r²SCAN+rVV10 gives a (110)-oriented NbPd2 surface [I4/mmm] (11.8 Å thick) a density of states within about 0.2 eV of the Fermi level of 0.676 states/eV per atom. TM predicts that Ba3V2O3S4 [P63] has a density of states within about 0.4 eV of the Fermi level of 0.201 states/eV per atom, a spin polarisation near the Fermi level of 82.90 % and a largest spin moment on one atom of 1.747 μB. r²SCAN+rVV10 predicts that CuFeI4 [C2] has a largest spin moment on one atom of 3.715 μB. SevenNet-l3i5 (machine-learned potential) predicts that Eu [P63/mmc] has a volume of 43 Å³ per atom. As measured, Eu (Im-3m) has a volume of 47.13 Å³/atom (5 K, diffraction). HISS gives a (001)-oriented PdSbF6 surface [Fm-3m] (4.2 Å thick) a work function of 6.5 eV. HSE06 gives Ru3Co3CuNi [Pmm2] a net moment of 1.1 μB per atom. r2SCAN gives Ti12Zn11CoN4 [R-3m] a density of states within about 0.4 eV of the Fermi level of 0.691 states/eV per atom. r2SCAN predicts that TaWSi [Ima2] has a volume of 15 Å³ per atom. HSE06 gives the (110) surface of In3Te [P4/mmm] (13.9 Å film) a density of states within about 0.2 eV of the Fermi level of 0.305 states/eV per atom. PET-MAD-S 1.6 (machine-learned potential) gives Mo3Ru5 [P-6m2] (remark: without LO-TO splitting) a top optical phonon of 220 cm⁻¹. r²SCAN+SOC gives Ti5Ge2Si [Fmmm] a density of states within about 0.4 eV of the Fermi level of 1.012 states/eV per atom. PBEsol predicts that Co4Fe3Ni [P-4m2] has a density of states within about 0.4 eV of the Fermi level of 1.093 states/eV per atom, a spin polarisation near the Fermi level of -37.43 % and a largest spin moment on one atom of 2.570 μB. r2SCAN gives a substitutional germanium impurity at the indium site (next to 3 As and 1 P) in In2Ga3P2As3 [Cm] (substitution level 1/6) a lattice constant a of 7.036 Å, a lattice constant b of 4.052 Å, a lattice constant c of 16.85 Å, a mean distance from the doped site to its 4 nearest neighbours of 2.448 Å and a change in volume per atom of -0.617 %. PBEsol gives a substitutional aluminum impurity at the gallium site in CaMgGa2 [P4/mmm] (substitution level 1/16) a density of states within about 0.4 eV of the Fermi level of 0.336 states/eV per atom. SevenNet-l3i5 (machine-learned potential) predicts that Hf2Zr4PtAu3Ni2Al6 [Cm] has a bulk modulus of 130 GPa. HSE06 gives a substitutional tellurium impurity at the bromine site in RbMgSbBr6 [P312] (x_Te = 5.56%) a calculated widest gap near the Fermi level of 2.049 eV, a calculated gap between filled and empty levels of 1.443 eV, a net spin moment of the cell of 1 μB and a largest spin moment on one atom of 0.614 μB. PET-OMAD-S (machine-learned potential) gives a (100)-oriented Pd8SbP2 surface [C2/m] (7.1 Å thick) a surface energy of 1.2 J/m². r²SCAN+SOC predicts that a substitutional silicon impurity at the carbon site (next to 3 Ta and 3 V) in HfTaVC2 [R3m] (substitution level 1/14) has a density of states within about 0.4 eV of the Fermi level of 0.455 states/eV per atom. rev-vdW-DF2 gives a (001)-oriented Ba4AgGe surface [C2/c] (9.2 Å thick) a work function of 2.5 eV. HSE06 gives a neutral vacancy on the aluminum sublattice (10-fold site) in Y3Ru2Al9 [Immm] (supercell size: 42 atoms) a density of states within about 0.4 eV of the Fermi level of 0.367 states/eV per atom. BEEF-vdW gives a neutral Pt vacancy in La2Ir2Pt2P3 [I-4m2] (36-atom cell, from the pure elements) (remark: doubtful: it includes the strain energy of another functional's geometry) a defect formation energy of 1.5 eV. PBEsol predicts that a (100)-oriented SrTeF6 surface [C2/m] (8.9 Å thick) has an electron affinity of 2.6 eV. LDA gives the (001) surface of rutile VO2 [P42/mnm] (4.2 Å film) a density of states within about 0.2 eV of the Fermi level of 0.447 states/eV per atom, a spin polarisation near the Fermi level of 91.65 % and a largest spin moment on one atom of 0.757 μB. r2SCAN predicts that a substitutional silver impurity at the copper site in MgCu2In [P63/mmc] (substitution level 1/12) has a lattice constant a of 4.382 Å, a lattice constant c of 8.085 Å, a mean distance from the doped site to its 11 nearest neighbours of 2.827 Å and a change in volume per atom of 1.865 %. MGGAC predicts that a neutral vacancy on the niobium sublattice (next to 6 Nb, 5 Si and 4 Ti) in Ti5Nb5Si6 [Cm] (supercell size: 48 atoms) has a density of states within about 0.4 eV of the Fermi level of 0.678 states/eV per atom. r2SCAN predicts that a substitutional phosphorus impurity at the selenium site in Sc2S2Se [Immm] (substitution level 1/7) has a net spin moment of the cell of 1 μB. PET-OMat-S (machine-learned potential) gives Ti2Ni3Si4 [P-3m1] a lowest optical phonon at the zone centre (negative if imaginary) of 70.11 cm⁻¹. HSE12s predicts that a (001) film of La3Ag2Al4 (about 8 Å thick (on the ordered crystal's own axes)) has a calculated band gap of 0.0 eV. r2SCAN gives Pt substituting for Al in B2 PdAl [Pm-3m] (3.7% Pt) a density of states within about 0.4 eV of the Fermi level of 0.312 states/eV per atom. r²SCAN+SOC predicts that a substitutional germanium impurity at the gallium site in Hf6CuGa2 [P-62m] (substitution level 1/6) (remark: doubtful: it includes the strain energy of another functional's geometry) has a substitution energy of -0.5 eV. rev-vdW-DF2 gives a two-dimensional structure of HgTlF6 [P-1] (2 ML) a cleavage energy of 0.4 J/m². PBEsol gives a (010)-oriented Ga2PSb surface [Cm] (6.1 Å thick) an electron affinity of 4.9 eV.